Computed values

stibnite Sb2S3 (Pnma) | r²SCAN+D3(BJ) | unit-cell parameter a: 11.44 Å | lattice parameter b: 3.834 Å | cell parameter along the c axis: 11.16 Å | D_calc: 4.610 g/cm3 | avg. NN distance r_NN: 2.506 Å [measured: a = 11.292, b = 3.828, c = 11.205 Å (128 K, diffraction, on the paper's own axes), density = 4.64 g/cm³ (288 to 298 K)]
Cu2HgSnSe2S2 (Fmm2, orthorhombic), biaxially strained by -1.6% in the (001) plane | r²SCAN | unit-cell parameter a: 7.959 Å | lattice parameter b: 7.969 Å | cell parameter along the c axis: 11.46 Å | D_calc: 6.106 g/cm3 | avg. NN distance r_NN: 2.380 Å | minimum first-shell distance around Cu: 2.285 Å
Rh2Pt3Cu2 (R3m) | r²SCAN | unit-cell parameter a: 2.720 Å | cell parameter along the c axis: 45.79 Å | D_calc: 15.59 g/cm3 | avg. NN distance r_NN: 2.627 Å | minimum first-shell distance around Rh: 2.602 Å | maximum distance from Rh to its first-shell neighbors: 2.745 Å
AlB3As4 (R3m, rhombohedral), uniaxial strain ε = +3% along [1-100] | HSE06 | unit-cell parameter a: 3.587 Å | cell parameter along the c axis: 35.14 Å | D_calc: 4.650 g/cm3 | avg. NN distance r_NN: 2.110 Å | minimum first-shell distance around As: 2.068 Å | maximum distance from As to its first-shell neighbors: 2.319 Å
Ag3In2Sn2 (I4mm, tetragonal) | GGA-PBEsol | unit-cell parameter a: 3.362 Å | cell parameter along the c axis: 26.59 Å | D_calc: 8.739 g/cm3 | avg. NN distance r_NN: 2.969 Å | minimum first-shell distance around Ag: 2.818 Å | maximum distance from Ag to its first-shell neighbors: 3.651 Å
MgZnSn2P4O16 (C2/m, monoclinic) | r²SCAN | unit-cell parameter a: 15.11 Å | lattice parameter b: 5.275 Å | cell parameter along the c axis: 7.914 Å | D_calc: 4.273 g/cm3 | avg. NN distance r_NN: 1.602 Å | lattice angle β of the conventional cell: 119.4 degrees
BaTa4C6 (P4/mmm), +1% uniaxial strain along [110] | r²SCAN | unit-cell parameter a: 4.280 Å | cell parameter along the c axis: 9.109 Å | D_calc: 9.286 g/cm3 | avg. NN distance r_NN: 2.186 Å | minimum first-shell distance around Ba: 2.999 Å | maximum distance from Ba to its first-shell neighbors: 3.226 Å
D0a MoNi3, biaxially strained by +1.2% in the (010) plane | r²SCAN | unit-cell parameter a: 4.248 Å | lattice parameter b: 4.935 Å | cell parameter along the c axis: 4.472 Å | D_calc: 9.636 g/cm3 | avg. NN distance r_NN: 2.462 Å | minimum first-shell distance around Ni: 2.455 Å [measured: MoNi3 (Pmmn): a = 4.228, b = 5.064, c = 4.448 Å (diffraction, on the paper's own axes)]
KNaAl2Ge2 (P4mm, tetragonal), under 6 GPa | GGA-PBEsol | unit-cell parameter a: 4.086 Å | cell parameter along the c axis: 7.319 Å | D_calc: 3.551 g/cm3 | avg. NN distance r_NN: 2.734 Å | minimum first-shell distance around Al: 2.562 Å | maximum distance from Al to its first-shell neighbors: 2.567 Å
Fe2As2O7 (C2/m, monoclinic) | PBE+U | unit-cell parameter a: 6.709 Å | lattice parameter b: 8.859 Å | cell parameter along the c axis: 4.829 Å | lattice angle β of the conventional cell: 101.5 degrees
HfNb2Pd15Si3 (Cmmm, orthorhombic), uniaxial strain ε = +0.8% along [010] | r²SCAN | unit-cell parameter a: 5.580 Å | lattice parameter b: 16.95 Å | cell parameter along the c axis: 6.846 Å | D_calc: 10.49 g/cm3 | avg. NN distance r_NN: 2.549 Å | minimum first-shell distance around Si: 2.450 Å
Ag2GeTe3 (Cmc2_1, orthorhombic), biaxially strained by -1.5% in the (100) plane | HSE06 | unit-cell parameter a: 13.58 Å | lattice parameter b: 7.642 Å | cell parameter along the c axis: 7.179 Å | D_calc: 5.984 g/cm3 | avg. NN distance r_NN: 2.637 Å | minimum first-shell distance around Te: 2.555 Å
C26H12S8 (P-1, triclinic) | rVV10 | unit-cell parameter a: 5.995 Å | lattice parameter b: 13.43 Å | cell parameter along the c axis: 15.22 Å | D_calc: 1.671 g/cm3 | avg. NN distance r_NN: 1.293 Å [measured: a = 6.033, b = 13.627, c = 15.26 Å (single crystal, 113 K, single-crystal X-ray diffraction, on the paper's own axes)]
AgPtCu2 (P2/c, monoclinic) | r²SCAN | unit-cell parameter a: 4.533 Å | lattice parameter b: 5.576 Å | cell parameter along the c axis: 4.773 Å | D_calc: 12.62 g/cm3 | avg. NN distance r_NN: 2.637 Å | lattice angle β of the conventional cell: 110.3 degrees
InAsF6 (R-3) | HSE06 | unit-cell parameter a: 7.653 Å | cell parameter along the c axis: 7.821 Å | D_calc: 3.814 g/cm3 | avg. NN distance r_NN: 1.905 Å [measured: a = 7.58, c = 7.9 Å (powder X-ray diffraction)]
Zr2TiPtSe8 (P2/m, monoclinic) | r²SCAN+D3(BJ) | unit-cell parameter a: 6.285 Å | lattice parameter b: 3.711 Å | cell parameter along the c axis: 12.14 Å | D_calc: 6.199 g/cm3 | avg. NN distance r_NN: 2.580 Å | lattice angle β of the conventional cell: 90.97 degrees
Pt2Ni3Al5 (P2/m, monoclinic), uniaxial strain ε = -1.2% along [001] | r²SCAN | unit-cell parameter a: 6.512 Å | lattice parameter b: 3.025 Å | cell parameter along the c axis: 6.491 Å | D_calc: 9.105 g/cm3 | avg. NN distance r_NN: 2.515 Å | minimum first-shell distance around Pt: 2.584 Å
PtAgF6 (R-3, rhombohedral), under 12 GPa | r²SCAN | unit-cell parameter a: 4.846 Å | cell parameter along the c axis: 13.52 Å | D_calc: 7.553 g/cm3 | avg. NN distance r_NN: 1.951 Å | minimum first-shell distance around Ag: 2.188 Å | maximum distance from Ag to its first-shell neighbors: 2.188 Å
GaNbO4 (C2/m), +4.5% biaxial strain in the (001) plane | r²SCAN | unit-cell parameter a: 13.08 Å | lattice parameter b: 3.967 Å | cell parameter along the c axis: 6.463 Å | D_calc: 4.735 g/cm3 | avg. NN distance r_NN: 1.898 Å | minimum first-shell distance around Nb: 1.802 Å [measured: GaNbO4 (C2/m): a = 12.66, b = 3.792, c = 6.615 Å (diffraction, on the paper's own axes)]
PrSCl (P4/nmm, tetragonal) | GGA-PBEsol | unit-cell parameter a: 4.166 Å | cell parameter along the c axis: 7.458 Å | D_calc: 5.347 g/cm3 | avg. NN distance r_NN: 2.817 Å | minimum first-shell distance around Cl: 2.891 Å | maximum distance from Cl to its first-shell neighbors: 2.946 Å
NiCu (P3m1, trigonal), under 8 GPa | GGA-PBEsol | unit-cell parameter a: 2.446 Å | cell parameter along the c axis: 8.051 Å | D_calc: 9.734 g/cm3 | avg. NN distance r_NN: 2.431 Å | minimum first-shell distance around Ni: 2.415 Å | maximum distance from Ni to its first-shell neighbors: 2.463 Å
C6H11NO2 (Pna21), at 6 GPa | r²SCAN+D3(BJ) | unit-cell parameter a: 10.30 Å | lattice parameter b: 5.796 Å | cell parameter along the c axis: 8.715 Å | D_calc: 1.649 g/cm3 | avg. NN distance r_NN: 1.106 Å | minimum first-shell distance around O: 1.254 Å
CaCu2O3 (Pmmn, orthorhombic), biaxially strained by -1% in the (001) plane | r²SCAN | unit-cell parameter a: 4.033 Å | lattice parameter b: 10.02 Å | cell parameter along the c axis: 3.593 Å | D_calc: 4.922 g/cm3 | avg. NN distance r_NN: 1.925 Å | minimum first-shell distance around O: 1.855 Å [measured: CaCu2O3 (Pmmn): a = 9.946, b = 4.079, c = 3.46 Å (on the paper's own axes)]
Pt7Ge3Si (P-6m2, hexagonal) | r²SCAN | unit-cell parameter a: 4.021 Å | cell parameter along the c axis: 12.65 Å | D_calc: 15.11 g/cm3 | avg. NN distance r_NN: 2.531 Å
Sr2IrInO6 (C2/m, monoclinic), biaxially strained by +1.5% in the (001) plane | r²SCAN | unit-cell parameter a: 9.995 Å | lattice parameter b: 5.753 Å | cell parameter along the c axis: 5.759 Å | D_calc: 7.169 g/cm3 | avg. NN distance r_NN: 2.099 Å | minimum first-shell distance around In: 2.146 Å
BaCu2Bi4 (Cmmm, orthorhombic), biaxially strained by -1.6% in the (010) plane | r²SCAN+D3(BJ) | unit-cell parameter a: 4.544 Å | lattice parameter b: 18.51 Å | cell parameter along the c axis: 4.574 Å | D_calc: 9.497 g/cm3 | avg. NN distance r_NN: 2.841 Å | minimum first-shell distance around Cu: 2.531 Å
CoNi7Si2Ge2 (Pm, monoclinic), biaxially strained by +2% in the (010) plane | r²SCAN | unit-cell parameter a: 5.167 Å | lattice parameter b: 3.625 Å | cell parameter along the c axis: 7.244 Å | D_calc: 8.215 g/cm3 | avg. NN distance r_NN: 2.323 Å | minimum first-shell distance around Ge: 2.341 Å
TiMo2Al2 (P4/mbm, tetragonal) | r²SCAN | unit-cell parameter a: 6.753 Å | cell parameter along the c axis: 3.391 Å | D_calc: 6.309 g/cm3 | avg. NN distance r_NN: 2.527 Å | minimum first-shell distance around Al: 2.443 Å | maximum distance from Al to its first-shell neighbors: 2.665 Å
Ir2NiCuAl2 (P4mm, tetragonal), uniaxial strain ε = -1.2% along [110] | r²SCAN | unit-cell parameter a: 2.953 Å | cell parameter along the c axis: 17.39 Å | D_calc: 12.28 g/cm3 | avg. NN distance r_NN: 2.503 Å | minimum first-shell distance around Ni: 2.439 Å | maximum distance from Ni to its first-shell neighbors: 2.953 Å
L12-ordered CoPt3 | r²SCAN (remark: doubtful: the run may have ended in a false, metastable or unconverged electronic or spin state) | unit-cell parameter a: 3.863 Å | D_calc: 18.55 g/cm3 | avg. NN distance r_NN: 2.732 Å | minimum first-shell distance around Co: 2.732 Å | maximum distance from Co to its first-shell neighbors: 2.732 Å [measured: a = 3.831 Å (Cu3Au (L1_2) type, ordered at 700 C)]
SnTeS4 (P-1, triclinic), biaxially strained by -0.5% in the (100) plane | r²SCAN+D3(BJ) | unit-cell parameter a: 8.239 Å | lattice parameter b: 8.223 Å | cell parameter along the c axis: 9.727 Å | D_calc: 4.353 g/cm3 | avg. NN distance r_NN: 2.545 Å | minimum first-shell distance around Te: 2.527 Å
BaPd2S4 (P2_1/m, monoclinic) | r²SCAN | unit-cell parameter a: 6.750 Å | lattice parameter b: 6.817 Å | cell parameter along the c axis: 7.264 Å | D_calc: 5.061 g/cm3 | avg. NN distance r_NN: 2.381 Å | lattice angle β of the conventional cell: 110.1 degrees